Simulation summary

compound  symmetry  case  method  remark  result  experiment
CoRu  P6<sub>3</sub>/mmc  -  MACE-MPA-0 (machine-learned potential)  -  E<sub>form</sub> 0.18 eV atom⁻¹  -
ordered Cd<sub>0.625</sub>Hg<sub>0.375</sub>Te  Pm  Pm atomic arrangement with 54% mixed pairs  vdW-DF-cx  doubtful: it includes the strain energy of another functional's geometry  ΔE relative to the Pm ordered structure (33% unlike pairs) 1.016 meV atom⁻¹  -
Zr<sub>2</sub>NbN<sub>3</sub>  P-3m1  (0001) in-plane biaxial strain of -1%  DFT-PBEsol  -  a-axis lattice constant 3.151 Å; lattice constant c 7.827 Å; mass per unit volume 7.829 g/cm3; average nearest-neighbour interatomic distance 2.230 Å; shortest center-to-vertex distance in the Nb coordination polyhedron 2.207 Å; distance from niobium to the furthest atom in its first coordination sphere 2.207 Å  -
TiMoS2Se2  P3m1  -  PBE+D3(BJ)  -  volume 19.0 Å³/atom  -
WZrSe<sub>2</sub>Te<sub>2</sub>  P3m1  -  DFT (r2SCAN)  doubtful: it includes the strain energy of another functional's geometry  E<sub>form</sub> -0.66 eV atom⁻¹  -
orthorhombic AuTe2I  Pmma, #51  (010) biaxial strain, ε = +3%  DFT (r2SCAN)  -  volume 33.4 Å³/atom  unstrained AuTe2I (Pmma): volume 30.24 Å³/atom (diffraction)
Sr<sub>2</sub>MgIrO<sub>6</sub>  Fm-3m  (001) in-plane biaxial strain of -1.2%  PET-OMat-S (machine-learned potential)  not the ground state  strain-induced change in total energy 2.985 meV atom⁻¹; direction-averaged in-plane stress σ<sub>ip</sub> (positive for tension) -3.245 GPa  -
CrFeCo<sub>2</sub>N<sub>4</sub>  Cm  -  DFT-PBEsol  -  mean density of states in a window of roughly ±0.2 eV centred on E<sub>F</sub> 0.698 states/eV per atom  -
YScGaN<sub>3</sub>  P3m1  -  DFT (r2SCAN)  doubtful: it includes the strain energy of another functional's geometry  E<sub>form</sub> -1.36 eV atom⁻¹  -
Y<sub>3</sub>In<sub>2</sub>BN<sub>6</sub>  P4mm  -  PET-OMAD-S (machine-learned potential)  -  volume 13.0 Å³/atom  -
pyrochlore Lu<sub>2</sub>Ti<sub>2</sub>O<sub>7</sub>  Fd-3m  (001) in-plane biaxial strain of -3%  MACE-MPA-0 (machine-learned potential)  -  strain-induced change in total energy 27.05 meV atom⁻¹; direction-averaged in-plane stress σ<sub>ip</sub> (positive for tension) -13.03 GPa  -
RuSi<sub>2</sub>  Fm-3m  -  PET-OMat-S (machine-learned potential)  -  volume 15.3 Å³/atom  -
Sn2SiGe3  Cm  +1.5% uniaxial strain along [010], other dimensions held  DFT (r2SCAN)  -  average nearest-neighbour interatomic distance 2.513 Å; shortest center-to-vertex distance in the Ge coordination polyhedron 2.393 Å; distance from germanium to the furthest atom in its first coordination sphere 2.701 Å  -
BaPb<sub>2</sub>Sn<sub>3</sub>O<sub>9</sub>  P4/mmm  (001) in-plane biaxial strain of +1%  DFT-PBE  doubtful  m<sub>h</sub>* (harmonic average over directions) 1.624 m_e  -
Ge<sub>2</sub>SbAsSe<sub>5</sub>  P3m1  -  rev-vdW-DF2  -  volume 23.9 Å³/atom  -
Mg<sub>3</sub>InGaO<sub>6</sub>  R3m  -4.5% uniaxial deformation along [0001]  DFT (r2SCAN)  -  theoretical direct band gap 2.643 eV  -